DFT results

| formula | space group | theory | remark | maximum zone-center phonon frequency (no LO-TO splitting) [cm-1] | experiment |
|---|---|---|---|---|---|
| Cu3 K1 S2 | C2/m | r2SCAN meta-GGA | without LO-TO splitting | 325 | - |
| KHCO₃ | P1 | r2SCAN meta-GGA | without LO-TO splitting | 3308 | - |
| cubic ZnIn₂S₄ | Fd3̄m | r²SCAN+rVV10 | without LO-TO splitting | 363 | - |
| Cs2 Hf1 O3 | Cmcm | r²SCAN+rVV10 | without LO-TO splitting | 709 | - |
| iridarsenite (IrAs₂) | P2₁/c | r2SCAN meta-GGA | without LO-TO splitting | 318 | - |
| K2NaAlF6 | Fm-3m | r2SCAN meta-GGA | without LO-TO splitting | 590 | highest zone-centre phonon = 590 cm⁻¹ (infrared band) |
| CuGaGe2P4 | I-4 | r²SCAN+rVV10 | without LO-TO splitting | 399 | - |
| KAuO2 | Cmcm | HSE06 hybrid DFT | without LO-TO splitting | 636 | - |
| Ba13Sn8Si6As22 | I-42m | r²SCAN+rVV10 | without LO-TO splitting | 412 | - |
| Li1 P1 Sn1 | R3m | r2SCAN meta-GGA | without LO-TO splitting | 353 | - |
| La2 O6 S1 | C2/c | r²SCAN+D4 | without LO-TO splitting | 1151 | - |
| Li3ICl6 | P-1 | r²SCAN+D4 | without LO-TO splitting | 388 | - |
| Li2 Sn1 Te2 | P3̄m1 | r²SCAN+rVV10 | without LO-TO splitting | 347 | - |
| Al1 Mo2 Na1 O8 | C2/c | r2SCAN meta-GGA | without LO-TO splitting | 990 | - |
| Cs1 Li1 Pb1 S2 | I4̄m2 | r2SCAN meta-GGA | without LO-TO splitting | 226 | - |
| Ag1 As2 Na1 Te4 | C2/m | r²SCAN+rVV10 | without LO-TO splitting | 194 | - |